First-principles data

With PET-MAD-S 1.6 (machine-learned potential), we obtain for W3Ge5As in C2 (fixed Ta3Ge5As cell) a lowest optical phonon at the zone centre (negative if imaginary) of 44.53 cm⁻¹.
With r²SCAN, we obtain for Sc3NiAl5 in P-62m (fixed La3NiAl5 cell) a mean distance to the nearest neighbour of 2.815 Å and a mean distance from the Sc site to its first shell of neighbours of 2.791 Å.
Calculations on ordered PbS0.25Se0.5Te0.25 in R3m with r2SCAN+SOC yield a hole mass (harmonic mean over directions) of 0.599 m_e.
With HSE06, we obtain for ZrMo2SiC4 in P3m1 (-0.5% biaxial strain in the (10-10) plane) a calculated band gap of 0.00 eV.
Calculations on Ga2AlAs3 in C2221 with AM05 (remark: doubtful: it includes the strain energy of another functional's geometry) yield an energy of formation of -0.35 eV/atom.
Calculations on ordered Sr0.5Ca0.5YAu2Zn2 in C2/m with optB88-vdW yield a density of states within about 0.4 eV of the Fermi level of 0.621 states/eV per atom.
Calculations on RbSnAs in P3m1 with LDA (remark: without LO-TO splitting) yield a top optical phonon of 213 cm-1.
Calculations on ordered CoPt4Zn0.5Cd0.5 in I4/mmm (at 5 gigapascals) with r²SCAN yield a density of states within about 0.4 eV of the Fermi level of 0.646 states/eV per atom, a spin polarisation near the Fermi level of -31.70 % and a largest spin moment on one atom of 2.230 μB.
Calculations on LuCuO2 in R-3m (+2% isotropic strain within the (10-10) plane) with r²SCAN yield a lowest optical phonon at the zone centre (negative if imaginary) of 111.4 cm⁻¹.
Calculations on Cr2MoRu in R-3m (fixed Cr2MoFe cell) with SCAN+rVV10 yield a density of states within about 0.4 eV of the Fermi level of 1.254 states/eV per atom.
Calculations on LaIn2 in Imma with HSE06 yield a calculated band gap of 0.00 eV.
With r2SCANh, we obtain for PbCdSe2 in R-3m (uniaxially strained by +1% along [0001]) a calculated band gap of 1.13 eV.
In experiments on unstrained AgAuCl4 (C2/c), the volume is 24.88 Å³/atom (diffraction). With rVV10, we obtain for AgAuCl4 in C2/c (+2% biaxial strain in the (001) plane) a volume of 24.8 Å³/atom.
Calculations on RbKAs2F8 in C2 with HSE06 (remark: doubtful: it includes the strain energy of another functional's geometry) yield an energy of mixing from KAsF4 and RbAsF4 in the C2 structure of 0.216 meV/atom.
Calculations on double perovskite Sr2AlNbO6 with r²SCAN yield a median energy of the optical transitions of 9.178 eV.
With r²SCAN, we obtain for Sr2PtZn in R3m a density of states within about 0.2 eV of the Fermi level of 0.548 states/eV per atom, a mean Fermi velocity of 5.264 10⁵ m/s, a Drude plasma energy (mean over directions) of 3.808 eV, a Drude plasma energy (in the basal plane) of 3.885 eV, a Drude plasma energy (along c) of 3.651 eV and a resistivity times mean free path, ρλ (mean over directions) of 20.73 10⁻¹⁶ Ω m².
With LAK, we obtain for ordered CdBeS0.5Se1.5 in P3m1 a calculated smallest direct gap of 1.841 eV.
Calculations on MnNiPdO6 in P312 with PBEsol+DMFT yield a largest lasting moment of a d shell in the paramagnet of 2.898 μB and a largest instantaneous moment of a d shell of 3.112 μB.
Measurements on unstrained HfSiO4 (I41/amd) find a highest zone-centre phonon of 1022 cm⁻¹ (powder, Raman spectroscopy). With SevenNet-l3i5 (machine-learned potential), we obtain for zircon-type HfSiO4 (-1% isotropic strain within the (110) plane) (remark: without LO-TO splitting) a top optical phonon of 980 cm-1.
With AFQMC, we obtain for B6As3PSb2 in P1 a cohesive energy of 4.520 eV/atom.
Calculations on Mg2Sc6NO in Fm-3m with PBEsol yield an energy of formation of -1.09 eV/atom.
Calculations on LaPtGe2Al in I4mm with PBEsol (remark: without LO-TO splitting) yield a top optical phonon of 355 cm-1.
With HSE06, we obtain for HfPdCu4 in F-43m a density of states within about 0.2 eV of the Fermi level of 0.363 states/eV per atom.
Calculations on GaAlN2 in P4/nmm with PBEsol yield a lowest optical phonon at the zone centre (negative if imaginary) of 157.0 cm⁻¹, a mean lattice thermal conductivity at 300 K of 18.05 W/(m K), a lattice thermal conductivity across the c axis at 300 K of 20.27 W/(m K), a lattice thermal conductivity along the c axis at 300 K of 13.62 W/(m K) and a mean lattice thermal conductivity at 300 K with a single isotope of each element of 18.14 W/(m K).
Calculations on AuAlF6 in R-3 (fixed CuAlF6 cell) with r²SCAN (remark: doubtful: a missing or small moment may come from starting with too little spin, or none) yield a lowest optical phonon at the zone centre (negative if imaginary) of -298.4 cm⁻¹.
With HSEsol, we obtain for AuScTe2 in I-42d a calculated band gap of 1.70 eV.
With r2SCAN+D3(BJ), we obtain for Cs2LiAuF6 in I4/mmm a static permittivity of 10.4.
Calculations on MgZr2Ti in P4/mmm with r²SCAN yield an energy of formation of 0.00 eV/atom.
Calculations on ScAuO2 in P63/mmc with r2SCAN+D3(BJ)-ATM (remark: without LO-TO splitting) yield a top optical phonon of 700 cm-1.
Calculations on Ta3MoAl2C2 in P3m1 with PBEsol (remark: doubtful) yield a resistivity from phonons at 300 K (along c) of 101.0 μΩ cm.
With HSE06, we obtain for B2PAs in P-4m2 a lowest optical phonon at the zone centre (negative if imaginary) of 261.6 cm⁻¹.
As measured, BaMgC2O6 (R32) has a volume of 12.21 Å³/atom (diffraction). With PBEsol, we obtain for BaMgC2O6 in R-3 a volume of 12.1 Å³/atom.